Calculated properties

Task: estimate the r2SCAN+rVV10 result for C18H10Br2N2O4 (P21/c).
Answer: volume 10.9 Å³/atom
Experiment gives it a volume of 11.16 Å³/atom (300 K, diffraction).

Task: estimate the r2SCAN0 result for Sn2GeCdSe4 (Pm) (at the lattice parameters of Sn2GeZnSe4).
Answer: calculated smallest direct gap 0.618 eV

Q: What does GGA-PBEsol give for SrCuMnGe2 (I-4m2) (uniaxially strained by +3% along [001], zero transverse strain)?
A: The mean distance to the nearest neighbour is 2.637 Å, the shortest distance from Mn to its first shell of neighbours is 2.476 Å and the longest distance from Mn to its first shell of neighbours is 2.476 Å.

Q: What does rev-vdW-DF2 give for In2GaTeSe2 (Cm) (-2% uniaxial strain along [100])?
A: The volume is 29.9 Å³/atom.

Q: What does revM06 give for Cd2OSe (I-42d) (at 4 GPa)?
A: The calculated band gap is 2.39 eV.

Q: What does r²SCAN give for KNp2S6 (Immm)?
A: The formation energy is -1.58 eV/atom.

Q: What does GGA-PBEsol give for Be3Mg3SeTe5 (P3m1)?
A: The elastic Debye temperature is 226.5 K.

Task: estimate the GGA-PBEsol result for NiCo6Ge (P-6m2).
Answer: formation energy -0.06 eV/atom

Task: estimate the HSE result for NaLiNb2S4 (P-3m1).
Answer: elastic Debye temperature 478.2 K

Task: estimate the HSE03 result for Sc2Ta2BC2 (P1) (at the lattice parameters of Sc2Mo2BC2).
Answer: calculated band gap 0.00 eV

Q: What does PET-OMat-S (machine-learned potential) give for Ga2AlAs3 (I-4m2)?
A: The volume is 23.7 Å³/atom.

Q: What does N12-SX give for ordered In0.25Ga0.5Al0.25Sb (I-4)?
A: The calculated band gap is 1.02 eV.